Computed values

titanium(II) sulfide (space group P63/mmc, #194) / SevenNet-0 (machine-learned potential) / lowest optical phonon at the zone centre (negative if imaginary) 176.2 cm⁻¹
CdCaF4 (space group R-3m, #166), biaxial ε∥ = +2.25%, (10-10) plane / DFT (PBE) / energy relative to the unstrained cell 4.243 meV/atom / mean in-plane stress, positive in tension 2.429 GPa
CsCl-type ZnY / SevenNet-0 (machine-learned potential) / bulk modulus 61 GPa [measured: bulk modulus 64.2 GPa (single crystal, from single-crystal elastic constants)]
Sc2Se2Te (space group R3m, #160) / rev-vdW-DF2 / volume 25.4 Å³ per atom
Sr2RuSnO6 (space group I4/m) / RPBE (remark: doubtful: it includes the strain energy of another functional's geometry) / energy of formation -1.73 eV per atom
AgCuBr2 (space group R3m, #160), under uniaxial strain of -3% in the [0001] direction, other dimensions fixed / DFT-LDA / theoretical smallest direct gap 0.294 eV
ordered BaZr0.5Ti0.5O3 (space group Pmm2, #25), [001] axis strained uniaxially by +0.75% / DFT (r2SCAN) / theoretical smallest direct gap 3.214 eV
Ge2Sc2Te5 (space group P3m1, #156) / rev-vdW-DF2 / density 5.636 g/cm³ / mean distance to the nearest neighbour 2.843 Å
SnCsI2Br perovskite (space group P4/mmm, #123), Pmmm configuration / DFT (PBEsol) / energy relative to the P4/mmm order 0.003 meV/atom
L10 FeNi, initial space group Cmmm / DFT-LDA / net moment 1.51 μB per atom [measured: Fe0.5Ni0.5 (alloy, Fm-3m): saturation moment per atom 1.69 μB (experimental value quoted from Swartzendruber et al.)]
Fe2BaS4 (space group P6322, #182), [11-20] axis strained uniaxially by +1% / PET-OMat-S (machine-learned potential) / volume 24.4 Å³ per atom
potassium tetrachloropalladate (space group P4/mmm, #123), biaxial ε∥ = +1.2%, (100) plane / DFT (r2SCAN) / lattice constant c 4.126 Å / density 2.615 g/cm³ / mean distance to the nearest neighbour 2.585 Å / shortest distance from K to its first shell of neighbours 3.241 Å / longest distance from K to its first shell of neighbours 3.261 Å / strain normal to the (100) plane -0.464 % [measured: unstrained K2PdCl4 (P4/mmm): density 2.67 g/cm³ (298 K); unstrained K2PdCl4 (tetragonal, P4/mmm): a = 7.054, c = 4.108 Å]
NiCdAg3Se4 (space group P-43m, #215), under uniaxial strain of +1% in the [001] direction, other dimensions fixed / DFT (PBE) / net moment 0.12 μB per atom
Al4Ga3YN8 (space group Cm, #8) / MACE-MPA-0 (machine-learned potential) / lowest optical phonon at the zone centre (negative if imaginary) 69.62 cm⁻¹
BiRuLa2O6 (space group R3), at 7.5 GPa / DFT (PBE) / density 8.102 g/cm³ / mean distance to the nearest neighbour 2.135 Å / shortest distance from La to its first shell of neighbours 2.363 Å / longest distance from La to its first shell of neighbours 2.590 Å
ZrSSe, 2D sheet / DFT (r2SCAN) (remark: doubtful) / ionization potential 6.28 eV